Calculated properties

PBEsol predicts that Ag2SbScSe4 [Ama2] (on the lattice of Ag2SbGaSe4) has a mean distance to the nearest neighbour of 2.553 Å and a mean distance from the Sc site to its 4 nearest neighbours of 2.556 Å.
r²SCAN predicts that SiCP2 [P2/m, No. 10] has a density of states within about 0.4 eV of the Fermi level of 0.184 states/eV per atom.
PBEsol predicts that HgTe [P3221] (-2.4% uniaxial strain along [0001]) has a volume of 29.8 Å³/atom. In the lab, unstrained HgTe (F-43m) shows a volume of 33.70 Å³/atom (diffraction).
LDA (VWN) predicts that Si6C5Sn [P3m1, No. 156] (under 1.5 GPa) has a density of states within about 0.4 eV of the Fermi level of 0.250 states/eV per atom.
rMS-RPBEl gives Ni4PdPtCo2 [Pmm2, No. 25] a net magnetic moment of 0.95 μB/atom.
MS1 predicts that NiCsO2 [Cmcm, No. 63] (FM state) has a volume of 22.5 Å³/atom.
rMS-RPBEl gives Pb3Ge5Se2Te6 [Cm, No. 8] a theoretical smallest direct gap of 0.489 eV.
B1WC predicts that C16H14IN3S2 [P1] (at 6 GPa) has a theoretical smallest direct gap of 3.438 eV.
PBEsol gives Ni3PtFe4 [C2/m, No. 12] a mean distance from the Ni site to its 12 nearest neighbours of 2.521 Å.
r²SCAN gives ordered ZnSn0.5Si0.5P2 [I-4, No. 82] a volume of 20.7 Å³/atom.
vdW-DF3-opt1 predicts that Sc3PdNi2 [P4/mmm] has a density of states within about 0.2 eV of the Fermi level of 0.609 states/eV per atom.
PBEsol+D3(BJ) predicts that GeSiO4 [P-421m] has a theoretical smallest direct gap of 2.958 eV.